DFT results

* cubic CrIr₇ (space group Fm3̄m): r2SCAN net magnetic moment μ 0.2 Bohr magnetons per atom
* triclinic Y₁₆CuRu₁₅O₄₈ (space group P1̄): r2SCAN average volume per atom 11 Å³ per atom
* monoclinic SnMo₂O₈ (space group P2/c): HSE06 average volume per atom 12 Å³ per atom
* SrGaSn (space group P63/mmc): r2SCAN K0 43 GPa
* rhombohedral MgCN₂ (space group R3̄m): G0W0 from r²SCAN one-shot GW band gap 6.73 eV
* orthorhombic V₆Si₅ (space group Ibam), elements: metals: PBEsol energy cost of the most favourable interchange of two atoms of different species 2.76 eV
* trigonal Al₂Se₃ (space group P3̄m1): r²SCAN+rVV10 net magnetic moment μ 0.0 Bohr magnetons per atom
* tetragonal La₅IrSe₄ (space group I4/m): r2SCAN E_form -2.0 eV/atom
* orthorhombic BaSrPb₂O₆ (space group Pmc2₁): HSE06 computed Eg (direct) 1.09 eV, computed band gap with SOC 1.07 eV
* monoclinic CaEuN₂ (space group C2/m): r²SCAN+rVV10 equilibrium crystal shape (ECS) elongation 1.03, Wulff shape flatness 1.2, surface area fraction of the dominant form on the equilibrium crystal shape 54 %, mean surface energy of the equilibrium morphology 0.909 J m-2, energy of formation for a particle 5 nanometres in size -0.904 eV/atom, sphericity of the equilibrium crystal shape 0.86
* Tl2Pt2O7 (space group Fd-3m), (211) surface: r2SCAN (remark: may be polar) surface energy 1.8 J m-2
* orthorhombic PtSiSb (space group Pbca), (001) facet: r²SCAN+rVV10 electron affinity at the semilocal level 4.86 eV, E_vac − E_VBM (semilocal DFT) 5.07 eV
* monoclinic Zr₂Nb₂C₃ (space group C2/m), (201) facet: r2SCAN work function 3.5 eV
* monoclinic ZnMoO₄ (space group P2/c): r²SCANh E_form -2.0 eV/atom [measured: ZnMoO4 (P-1): formation enthalpy -1139.7 kJ/mol]
* rhombohedral Tl₂BaO₂ (space group R3̄m): DD-r²SCANH with spin-orbit coupling offset of the lowest direct gap above the band gap computed with DD-r²SCANH 0.19 eV
* monoclinic CrVS₃ (space group P2₁/m): r2SCAN K0 71 GPa
* monoclinic Cu₂ZnGeTe₂S₂ (space group C2): HSE06 computed band gap 1.0 eV
* WC-type TaN: PBEsol computed band gap 0.0 eV [measured: TaN (ε, hexagonal, P-62m): band gap 0 eV (a metal, no gap)]
* orthorhombic BiCu₃O₆ (space group Cmmm), neutral vacant O site, O-rich limit: r2SCAN E_form 0.6 eV
* tetragonal AgZnGaS₃ (space group I4̄2d), (110) facet: r²SCAN+rVV10 E_vac − E_VBM (semilocal DFT) 6.06 eV, electron affinity at the semilocal level 4.31 eV
* BaMg2V2O8 (space group I41/acd): r²SCAN+U average volume per atom 13 Å³ per atom [measured: volume 12.55 Å³/atom (diffraction)]
* tetragonal TaW₈ (space group I4/mmm): r²SCAN+rVV10 modulus of rigidity 153 GPa, E 394 GPa
* orthorhombic AgAuSe (space group Cmcm): r2SCAN density ρ 8.92 g/cm^3, energy relative to competing phases 22 meV per atom, crystal binding energy relative to isolated atoms 3.05 eV/atom
* tetragonal TaMnPt₂ (space group I4/mmm), (101) facet: r2SCAN surface energy 2.3 J m-2